DFT results

MS0 run on Ga2BP3 (Cmc21), -0.75% uniaxial strain along [010] finished: average volume per atom = 16.8 Å³/atom
HISS run on cubic Zr6GaSi (Pm-3), lattice fixed to that of Nb6GaSi finished: calculated band gap Eg = 0.00 eV
PBEsol run on tetragonal NbCo2Ga (I4/mmm) finished: average volume per atom = 12.7 Å³/atom [experiment: NbCo2Ga (Fm-3m): volume = 13.17 Å³/atom (diffraction)]
HSE06 run on tetragonal Hf2ZrAg (P4/mmm) finished: density of states N(E) averaged over approximately EF ± 0.2 eV = 0.637 states/eV per atom, mean carrier speed at the Fermi energy = 3.203 10⁵ m/s
HSE06 run on orthorhombic SnSiGe2 (Fmm2) finished: calculated band gap Eg = 0.34 eV
HSE06 run on monoclinic CaO2 (C2/c) finished: calculated minimum vertical band gap = 5.317 eV
LDA run on rhombohedral BaRhAl2 (R-3m) finished: density of states N(E) averaged over approximately EF ± 0.2 eV = 0.764 states/eV per atom, mean carrier speed at the Fermi energy = 4.886 10⁵ m/s
r2SCAN run on cubic CrAg3S4 (P-43m) finished: lowest zone-centre optic mode frequency (negative when imaginary) = 31.57 cm⁻¹
GLLB-SC run on orthorhombic K2Na2TiTe4 (C222), +1% (100) biaxial strain finished: calculated minimum vertical band gap = 2.427 eV
PET-OMat-S (machine-learned potential) run on tetragonal ZrIr2Ga (I4/mmm) finished: E_form = -0.76 eV atom⁻¹
LAK run on tetragonal BaAgN2 (P4/mmm) finished: density of states N(E) averaged over approximately EF ± 0.2 eV = 1.048 states/eV per atom, mean carrier speed at the Fermi energy = 2.653 10⁵ m/s
rVV10 run on trigonal Hf5S3Se5Te2 (P3m1), +1.5% (0001) biaxial strain (remark: without LO-TO splitting) finished: highest phonon wavenumber at q = 0 (without LO–TO splitting) = 287 cm⁻¹
PET-OMat-S (machine-learned potential) run on trigonal MoSi2C3 (P3m1) finished: K0 = 205 GPa
r2SCAN run on rhombohedral MgRh5 (R32), P = 6 GPa finished: lattice constant a = 4.685 Å, c-axis lattice parameter = 12.95 Å, ρ = 10.91 g/cc, ⟨dNN⟩ = 2.634 Å, shortest Mg–X distance (X in the first shell) = 2.665 Å, maximum distance from Mg to its first-shell neighbors = 2.705 Å
SevenNet-l3i5 (machine-learned potential) run on hexagonal CrGe2 (P6_222) (remark: without LO-TO splitting) finished: highest phonon wavenumber at q = 0 (without LO–TO splitting) = 258 cm⁻¹
WC run on Pt7Ag (Fm-3m) finished: density of states N(E) averaged over approximately EF ± 0.2 eV = 1.259 states/eV per atom
AM05 run on tetragonal Rb2ZnCl4 (I4/mmm) finished: electron effective mass m* = 0.52 m_e
LDA run on La2PSb (P4/mmm), on the lattice of La2AsSb (remark: without LO-TO splitting) finished: highest phonon wavenumber at q = 0 (without LO–TO splitting) = 168 cm⁻¹
WC run on triclinic ZnGaAlSe3Te (P1) finished: calculated minimum vertical band gap = 1.552 eV
AM05 run on Hf2S (P63/mmc), +2.4% uniaxial strain along [11-20] finished: lowest zone-centre optic mode frequency (negative when imaginary) = 75.64 cm⁻¹
MACE-MPA-0 (machine-learned potential) run on tetragonal MgNi2Al (P4/mmm), [110] axis strained uniaxially by +0.75% (remark: without LO-TO splitting) finished: highest phonon wavenumber at q = 0 (without LO–TO splitting) = 301 cm⁻¹
v2-sregTM run on trigonal LiHgSBr (P3m1) (remark: doubtful) finished: directional harmonic mean hole mass ⟨1/mh*⟩⁻¹ = 0.200 m_e
PBEsol run on TiFeCoGa (F-43m) finished: average volume per atom = 11.8 Å³/atom
LDA run on tetragonal CaCoMnGe2 (I-4m2) finished: average volume per atom = 15.7 Å³/atom